Simulation summary

According to DFT (PBEsol), an indium-on-magnesium substitution in orthorhombic ordered Mg0.25Cd0.25Zn0.5S (space group Amm2) (1 out of 4) has a computed width of the largest electronic gap close to EF of 1.504 eV and a computed energy gap between occupied and unoccupied states of 0.000 eV.

At the DFT (r2SCAN) level, the (11-20) surface of MgSiN2 (space group R-3m) (4.2 Å film) shows an ionization energy of 4.09 eV.

At the DFT (PBE) level, a neutral missing magnesium atom in rhombohedral MgMnTi2O6 (space group R3) (40-atom supercell) shows a cell spin magnetic moment of 18 Bohr magnetons and a largest atomic spin magnetic moment of 4.254 Bohr magnetons.

According to r²SCAN+rVV10, an atomically thin sheet of monoclinic Sn2GeZnO4 (space group Pm) (2L) has a hole eff. mass (directional harmonic avg.) of 0.914 m0.

At the MACE-MPA-0 (machine-learned potential) level, hexagonal Zr6FeS2 (space group P-62m) shows a ΔEf of -0.72 eV per atom.

At the rev-vdW-DF2 level, the (001) face of orthorhombic MnAs (manganese arsenide) (space group Pnma) (6.0 Å thick film) shows an E_vac − EF of 5.04 eV.

According to PET-OMAD-S (machine-learned potential), monoclinic AlIn5As6 (space group Cm) has a bulk modulus K of 55 GPa.

At the DFT (r2SCAN) level, a chalcopyrite copper gallium selenide(110) slab (7.9 Å thick film) shows an ionization energy of 5.31 eV.

According to DFT (PBEsol), a tetragonal ZrTaC2(110) slab (space group P4/mmm) (4.6 Å thick film) has a density of states within about 0.2 eV of the Fermi energy of 0.305 states/eV per atom.

According to AM05, the (010) surface of ScTiN2 (space group Pmmn) (8.8 Å film) (remark: doubtful: it includes the strain energy of another functional's geometry) has a surface energy of 1.25 J/m².

At the MACE-MPA-0 (machine-learned potential) level, a hexagonal LaNiZn(10-10) slab (space group P-62m) (18.5 Å thick film) shows a surface energy of 1.04 J/m².

According to DFT (PBE), the (110) surface of zinc-blende GaN (space group F-43m) (15.9 Å film) has an E_vac − E_CBM of 3.98 eV. As measured, GaN (P63mc) has an electron affinity of 4.1 eV (n-type).

According to DFT (r2SCAN), a sheet of Ta3MoSe5S3 has a computed VBM–CBM gap of 0.00 eV.

According to DFT (PBE), a gold-on-platinum substitution in orthorhombic Ir3Pt (space group Cmmm) (1 out of 8) has an energy of substitution of 1.04 eV.

At the DFT (PBE) level, monoclinic InAl4GaN6 (space group Pm) shows an electron band mass of 0.23 m0.

At the DFT (LDA) level, a rhombohedral RbScO2(11-20) slab (space group R-3m) (6.4 Å thick film) shows an E_vac − E_CBM of 1.36 eV.

At the DFT (LDA) level, a sheet of 2H-PbI2 (space group P-3m1) (2 layers) shows an E_vac − E_CBM of 4.26 eV.

According to HSEsol, monoclinic CrPb2O5 (space group C2/m) has a computed width of the largest electronic gap close to EF of 2.802 eV and a computed energy gap between occupied and unoccupied states of 2.802 eV. As measured, CrPb2O5 (C2/m) has a band gap of 2.2 eV (film, spectral photoconductivity).

At the DFT (r2SCAN) level, rhombohedral InGaNSb (space group R3m) shows a volume per atom of 21.7 Å³ per atom.

According to DFT (LDA), an orthorhombic TaW(100) slab (space group Cmmm) (9.6 Å thick film) has a surface energy of 3.94 J/m².

According to DFT (LDA), orthorhombic ordered SnS1.5Te0.5 (space group Ima2) has a density of states within about 0.4 eV of the Fermi energy of 0.223 states/eV per atom.

At the DFT (PBEsol) level, a tetragonal SrZnNF(100) slab (space group P4/nmm) (7.3 Å thick film) shows a computed minimum direct band gap of 1.048 eV.

At the vdW-DF-C09 level, the (11-20) surface of Mg3ZnO4 (space group R-3m) (7.5 Å film) shows an ionization energy of 4.39 eV.

At the DFT (LDA) level, a monoclinic Ga2GeSiO7(010) slab (space group Cm) (8.1 Å thick film) shows a computed VBM–CBM gap of 1.80 eV.

According to PET-OMat-S+D3(BJ) (machine-learned potential), monoclinic ScIn4AlN6 (space group Pm) has a polycrystalline transverse sound velocity of 3.742 km s⁻¹ and a Debye temperature (elastic) of 544.2 K.

According to DFT (LDA), an atomically thin sheet of monoclinic MoReSe4 (space group Cm) (1-layer) has an E_vac − EF of 4.60 eV.

At the MACE-MPA-0 (machine-learned potential) level, monoclinic YScTaNbO8 (space group P2) shows a bulk modulus K of 136 GPa.

According to DFT (PBEsol), monoclinic ordered Sc0.8In0.2N (space group C2/m) has a ΔEf of -1.62 eV per atom.

At the DFT (PBE) level, a tetragonal ScAg2(001) slab (space group I4/mmm) (13.5 Å thick film) shows a computed VBM–CBM gap of 0.00 eV.

At the PBE+D3 level, a neutral missing arsenic atom (site 3 of 5) in monoclinic ordered Ga0.8Al0.2As (space group Cm) (30-atom supercell) (remark: doubtful) shows a cell spin magnetic moment of 0.246 Bohr magnetons and a largest atomic spin magnetic moment of 0.078 Bohr magnetons.

At the DFT (PBE) level, Ni substituting for Cu (next to 4 Al and 4 Cu) in D03 Cu3Al (space group Fm-3m) (1 in 24) (remark: doubtful: the k-mesh, or the interpolation on it, may be too coarse) shows a density of states within about 0.4 eV of the Fermi energy of 0.274 states/eV per atom.

According to PET-MAD-S 1.6 (machine-learned potential), a hcp magnesium metal(0001) slab (20.6 Å thick film) has a surface energy of 0.64 J/m². In experiments on Mg (P63/mmc), the mean surface energy is 0.79 J/m².